First-principles data

- ScGe₂SbTe₅ (space group P3m1), biaxial ε_∥ = -3%, (0001) plane: rev-vdW-DF2 theoretical minimum vertical band gap 0.410 eV
- spinel Sn₃N₄: WC (remark: doubtful: the gap is so narrow that the bands may be crossed or inverted) theoretical minimum vertical band gap 0.136 eV; vs expt.: band gap = 1.55 eV (γ, spinel)
- GaScO₃ (space group C2/m): HSEsol theoretical minimum vertical band gap 4.983 eV
- Zr₂HfGeO₈ (space group I4̄), biaxial ε_∥ = -1%, (001) plane: GLLB-SC theoretical minimum vertical band gap 7.434 eV
- W₃MoS₂Se₆, sheet, isotropic in-plane strain of -1.5%: HSE06@PBE theoretical minimum vertical band gap 2.076 eV
- ZnMgO₂ (space group I4₁/amd), -0.5% strain applied along the [100] axis: PBEsol+D3 theoretical minimum vertical band gap 3.273 eV; vs expt.: ZnMgO2 (alloy, P63mc): band gap = 4.5 eV (film)
- ScLuSi₂O₇ (space group C2), biaxial ε_∥ = -1.5%, (001) plane: GGA-PBEsol theoretical minimum vertical band gap 4.992 eV
- ZnCdSeO (space group I2₁2₁2₁): GGA-PBEsol (remark: doubtful: the gap is so narrow that the bands may be crossed or inverted) theoretical minimum vertical band gap 0.256 eV
- Ga₄In₂Se₃S₃, sheet: HSE06@PBE theoretical minimum vertical band gap 2.976 eV
- MgY₂Se₄ (space group P3m1), at a pressure of 1.5 GPa: MS2 theoretical minimum vertical band gap 0.817 eV
- CdSnSe2 (space group R-3m): revTPSS (remark: doubtful: the gap is so narrow that the bands may be crossed or inverted) theoretical minimum vertical band gap 0.479 eV
- GeS₂ (space group Ibam): SCAN theoretical minimum vertical band gap 2.321 eV
- CO₂ (space group P6₂22): HSE06@PBE theoretical minimum vertical band gap 8.624 eV
- thortveitite-type V₂Cd₂O₇, ε_biax = -3.6% in the (001) plane, all other strains zero: rSCAN theoretical minimum vertical band gap 2.943 eV
- CaZnO2 (space group P-4m2): HSE03 theoretical minimum vertical band gap 3.296 eV
- GaIn₂P₃ (space group P3m1), +0.75% strain applied along the [0001] axis: GGA-PBEsol theoretical minimum vertical band gap 0.505 eV